Computed values

Crystal, Space group, Case, measured, Theory, Remark, Cell volume per atom [Å^3/atom]
Al₂SbAs, P6̄m2, -, -, r²SCAN, -, 20.7
zinc-blende CoN, -, -1% biaxial strain in the (110) plane, -, r²SCAN, -, 9.3
Cs₂Ag₂NiPdSe₄, Pmm2, -, -, r2SCAN+rVV10, -, 27.4
CoIr3, Pm-3m, -, -, r2SCAN+rVV10, -, 13.3
WSeTe, P6₃mc, -, -, r2SCAN+D3(BJ), -, 22.8
Ag₂HgSiSeTe₃, Cm, -, -, HSE06, -, 30.2
β-cristobalite SiO₂, Fd3̄m, +4.5% uniaxial strain along [111], unstrained SiO2 (Fd-3m): volume 15.04 Å³/atom (diffraction), MACE-MPA-0 (machine-learned potential), -, 17.7
GeSe, P6₃/mmc, -1.2% biaxial strain in the (10-10) plane, unstrained GeSe (Pnma): volume 22.57 Å³/atom (diffraction), r²SCAN, -, 22.3
SrCa₂In₂As₄ (strontium calcium indium arsenide), P1̄, C2/m order, -, PET-OMAD-S (machine-learned potential), -, 28.3
Sr-Ca-Cu-Al compound SrCaCu₂Al₆, Amm2, -, -, r2SCAN+rVV10, -, 19.4
sanmartinite (ZnWO₄), -, -1% biaxial strain in the (010) plane, unstrained ZnWO4 (P2/c): volume 11.03 Å³/atom (diffraction), HSE06, -, 11.0
NaPrRuH₆ (sodium praseodymium ruthenium hydride), F4̄3m, -, -, GAM, -, 11.1
YPt₃B₂ (yttrium platinum boride), P6/mmm, -, -, HSE12s, -, 13.9
rhombohedral graphite (C), R3̄m, -, volume 8.74 Å³/atom (diffraction), LDA, -, 8.6
Tl₃NaS₂ (thallium sodium sulfide), P4̄m2, -, -, PBEsol, -, 29.1
NaLiTa₂O₆ (sodium lithium tantalum oxide), R3, R3 order with 100% unlike pairs, -, SevenNet-l3i5+D3(BJ) (machine-learned potential), -, 11.4
AgHoO2, R-3m, -, -, SevenNet-0 (machine-learned potential), not the ground state, 14.5
Cu5Ir, P4/mmm, -, -, r²SCAN, -, 12.1
V-Mn-Fe-Mg compound VMnFeMg, F4̄3m, -, -, PET-OMat-S (machine-learned potential), -, 13.2
InAl₃Sb₃As, P3m1, -, -, SCAN+rVV10, -, 28.7
Hf-Pt-Al compound HfPt₂Al, Fm3̄m, -, -, r2SCAN+SOC, -, 16.5
Ga₂AlN₃ (gallium aluminum nitride), P3m1, -1% biaxial strain in the (0001) plane, -, PBEsol, -, 10.9
Mn-Co compound Mn₃Co₂, C2/c, -, -, r²SCAN, -, 10.1
Cr-Fe compound Cr₃Fe, Cmcm, -1.6% biaxial strain in the (001) plane, -, PBEsol, -, 10.8
CdHgZnTe3, I4mm, at 1 GPa, -, vdW-DF-C09, -, 25.8
Cd₇ZnSeTe₇, R3m, -1% biaxial strain in the (0001) plane, -, Stillinger-Weber (force field), -, 32.0
Sr3NiO, Pm-3m, -, -, vdW-DF2, -, 27.4
Cu₂ZnGeTe₄, Fmm2, -, -, r²SCAN, -, 27.2
C₄H₁₀N₂O₄, Pccn, +1% biaxial strain in the (010) plane, "unstrained C4H10N2O4 (Pccn): volume 8.60 Å³/atom (293 K, diffraction)", r2SCAN+D3(BJ)-ATM, -, 8.5
Zr₂GeC MAX phase, P6₃/mmc, -, -, PBEsol, -, 16.1
Co-Al-Pb compound CoAlPb, Pnma, -, -, r²SCAN, -, 17.5
ZrTiSe₂H₂Br₂, R3m, -, -, rev-vdW-DF2, -, 17.9